Calculated properties

Crystal	Symmetry	Case	experimental value	Functional	Remark	Result
AgAlIn2	Amm2	-	-	r²SCAN	-	D<sub>calc</sub> 6.907 g/cm3; mean NN distance 2.716 Å; a 4.295 Å; lattice constant b 4.126 Å; lattice constant c 9.889 Å; average Al-site bond length (9 nearest neighbors) 2.911 Å
hexagonal TlCoCl<sub>3</sub> (thallium cobalt trichloride)	P6<sub>3</sub>/mmc	-	-	TM	-	DOS near E<sub>F</sub> (about ±0.2 eV) 0.341 states/eV per atom; spin polarization near the Fermi level -13.64 %; maximum atom-resolved spin moment 2.479 μB
C-type lutetium pyrosilicate	-	-	-	N12	doubtful: it includes the strain energy of another functional's geometry	formation energy -3.27 eV atom⁻¹
InAl4P3Sb2	R3m	-	-	PBEsol	without LO-TO splitting	top zone-centre optical mode 443 1/cm
tetragonal HfTiMoCu	P4mm	-	-	PBEsol	-	elastic stiffness coefficient c<sub>13</sub> 107.7 GPa; elastic stiffness coefficient c<sub>33</sub> 208.6 GPa; elastic stiffness coefficient c<sub>44</sub> 51.14 GPa; direction-averaged ω<sub>p</sub> 4.696 eV; Drude ħω_p (ab-plane component) 4.833 eV; Drude plasma frequency for light polarized along c 4.410 eV
monoclinic NbTiMo<sub>2</sub>Si<sub>4</sub>	Pm	-	-	PET-MAD-S 1.6 (machine-learned potential)	doubtful: it relaxed to a cell whose proportions differ from the given one's by over 8%	Hill shear modulus 98.80 GPa; polycrystalline Young's modulus (Hill) 252.4 GPa; Poisson's ratio (Voigt–Reuss–Hill average) 0.277; v<sub>L</sub> (polycrystal) 7.091 km/s; transverse sound velocity v<sub>t</sub> of the polycrystalline aggregate 3.937 km/s; Debye temperature Θ<sub>D</sub> from the average sound velocity 535.5 K
antiperovskite Mn<sub>3</sub>PtN	-	with the lattice vectors of Mn<sub>3</sub>CuN	-	HSE06	-	calculated E<sub>g</sub> 0.00 eV
SbBr3	P-1	at 1 GPa	-	r²SCAN+D3(BJ)	-	frequency of the lowest Γ-point optical mode (negative values denote imaginary frequencies) 45.47 1/cm
cubic Rb<sub>3</sub>PTe<sub>4</sub>	I-43m	-	-	SevenNet-l3i5 (machine-learned potential)	-	frequency of the lowest Γ-point optical mode (negative values denote imaginary frequencies) 19.52 1/cm
hydrogen bromide phase III	-	P = 0.5 GPa	-	HSE06+D3	-	longest H bond length in the first coordination shell 1.441 Å; volume strain ε<sub>V</sub> -9.642 %
trigonal Na<sub>2</sub>TiCl<sub>6</sub> (sodium hexachlorotitanate)	P-3m1	-	-	PBEsol	doubtful: two programs disagree under PBEsol	optical birefringence (extraordinary minus ordinary) -0.121
tetragonal NiAu	P4/nmm	P = 6 GPa	-	rMS-RPBEl	-	DOS near E<sub>F</sub> (about ±0.2 eV) 0.690 states/eV per atom; mean magnitude of the group velocity on the Fermi surface 3.501 10⁵ m/s; spin polarization near the Fermi level -56.41 %; maximum atom-resolved spin moment 0.628 μB
monoclinic ordered Hf<sub>0.5</sub>Ti<sub>0.5</sub>WSi<sub>2</sub>	Pm	-	-	HSE06	-	DOS near E<sub>F</sub> (about ±0.2 eV) 0.148 states/eV per atom
tetragonal KAlS<sub>2</sub>	I-4m2	-	-	PBEsol	-	long-wavelength refractive index n<sub>∞</sub> averaged over polarisation directions 2.091; optical birefringence (extraordinary minus ordinary) -0.105
trigonal ordered K<sub>1.5</sub>Na<sub>0.5</sub>Mo<sub>0.5</sub>W<sub>0.5</sub>O<sub>4</sub>	P3m1	-	-	PBEsol	doubtful: the cell and its end members may not have kept one structure	K<sub>3</sub>NaMo<sub>2</sub>O<sub>8</sub>–K<sub>3</sub>NaW<sub>2</sub>O<sub>8</sub> mixing energy (P-3m1 endmembers as reference) 0.075 meV/atom
2H-tungsten diselenide	P6<sub>3</sub>/mmc	uniaxial strain ∥ [0001]: -2%	unstrained WSe2 (P63/mmc): thermal conductivity 2.45 W/(m K) (along c, 295 K, time-domain thermoreflectance), thermal conductivity 40 W/(m K) (in the basal plane, 295 K, time-domain thermoreflectance), thermal conductivity 2.2 W/(m K) (along c, 295 K, time-domain thermoreflectance)	rev-vdW-DF2	-	frequency of the lowest Γ-point optical mode (negative values denote imaginary frequencies) 25.68 1/cm; average κ<sub>L</sub> at 300 K 34.78 W/(m·K); κ<sub>L</sub> (⊥ c, 300 K) 50.27 W/(m·K); κ<sub>ph</sub> ∥ c at 300 K 3.787 W/(m·K); average lattice thermal conductivity of the isotopically pure crystal at 300 K 37.44 W/(m·K)